Computed values

| Crystal | Symmetry | System | expt. | Functional | Remark | Calculated smallest direct gap [eV] |
|---|---|---|---|---|---|---|
| rhombohedral AlInO3 | R3m, rhombohedral | - | - | vdW-DF | - | 0.901 |
| trigonal ScBN2 | P3m1, trigonal | - | - | optB88-vdW | - | 2.405 |
| MgCdAl4O8 | F-43m | - | - | HSE06@PBE | - | 5.118 |
| monoclinic ordered Sc0.75Al0.25N | C2/m, monoclinic | (001) in-plane biaxial strain of -2.4% | - | PBEsol | doubtful: the gap is so narrow that the bands may be crossed or inverted | 1.343 |
| dolomite CaMgC2O6 | R-3 | -1.2% biaxial strain in the (0001) plane | - | HSE06@PBE | - | 7.702 |
| hexagonal Sc5GaN6 | P-6m2, hexagonal | -1.5% [0001] uniaxial strain | - | HSE06 | - | 2.757 |
| monoclinic AlSc2InN4 | P2/m, monoclinic | - | - | r2SCAN0 | - | 3.753 |
| tetragonal Ti2ZrSr3O9 | P4/mmm, tetragonal | - | - | PBE | - | 2.072 |
| SnGe3O8 | C2/m | +1% uniaxial strain along [001], other dimensions held | - | HSE06@PBE | - | 3.291 |
| HgZn2S2Se | Imm2 | - | - | PBEsol | - | 0.509 |
| InAlPAs | Pmm2 | -0.5% uniaxial strain along [001] | - | LDA | - | 0.930 |
| zinc-blende GaN | F-43m | - | band gap = 3.23 eV (zincblende, direct, modulated photoreflectance) | PBEsol | - | 1.740 |
| rutile (titanium dioxide) | - | (001) in-plane biaxial strain of +1.5% | unstrained TiO2 (rutile, P42/mnm): smallest direct gap = 3.2 eV | HSEsol | - | 3.363 |
| trigonal LaAlO3 (lanthanum aluminate) | P3m1, trigonal | keeping the LaScO3 lattice | unstrained LaAlO3 (R-3c): band gap = 5.6 eV (single crystal, optical measurement) | PBE | - | 1.987 |
| monoclinic AlGa3In4N8 | Pm, monoclinic | - | - | HSE06@PBE | - | 1.522 |
| orthorhombic B3Sb2As | Imm2, orthorhombic | (001) in-plane biaxial strain of -1.5% | - | HSE06+D3(BJ) | - | 1.931 |
| trigonal Al3P2As | P3m1, trigonal | +1.12% shear, axes [11-20] and [1-100] | - | LDA | - | 2.364 |
| KLaHf2Se6 | P4/mmm | - | - | r2SCAN | - | 0.943 |
| ST12 silicon | - | - | Si (Fd-3m): smallest direct gap = 3.4 eV (300 K) | HSE06@PBE | - | 2.038 |
| rock salt lead telluride | - | +1.2% [001] uniaxial strain | unstrained PbTe (rocksalt, Fm-3m): smallest direct gap = 0.32 eV (300 K) | PBE0 | - | 1.718 |
| trigonal ScRhLi2O4 | P-3m1, trigonal | 7.5 GPa | - | HSE06 | - | 3.289 |
| AlB5P6 | P-62m | - | - | PBE0@PBE | - | 1.545 |
| Nb2O5 | C2/m | - | Nb2O5 (orthorhombic T-phase, Pbam): band gap = 3.42 eV (powder, UV-vis spectroscopy) | HSE03 | - | 3.892 |
| tetragonal GeHfO3 | I4/m, tetragonal | 0.5 GPa | - | HSE06@PBE | - | 3.251 |
| tetragonal TiPbO2S | P4mm, tetragonal | 5 GPa | - | HSE06 | - | 2.120 |
| rhombohedral SnHfO4 | R-3m, rhombohedral | - | - | PBE0@PBE | - | 4.985 |
| trigonal PbAs2O6 | P-31m, trigonal | - | - | PBEsol | - | 2.595 |
| hexagonal ordered Mg0.2Zn0.8O | P6_3mc, hexagonal | - | Mg0.2Zn0.8O (wurtzite, P63mc): band gap = 3.58 eV (film, 300 K, UV-Vis transmittance and reflectance) | HSE06@PBE | - | 2.885 |
| monoclinic AlSc3YN5 | Cm, monoclinic | - | - | LDA | doubtful: the gap is so narrow that the bands may be crossed or inverted | 1.051 |
| ordered GeSe0.25S1.75 | - | two-dimensional structure | - | PBE | - | 0.603 |
| trigonal ordered CdS0.5Se0.5 | P3m1, trigonal | +1% [0001] uniaxial strain | - | HSE06 | - | 1.307 |
| tausonite (strontium titanate) | - | -1.2% [111] uniaxial strain | unstrained SrTiO3 (cubic perovskite, Pm-3m): smallest direct gap = 3.75 eV | GW (G0W0 from PBEsol) | - | 3.706 |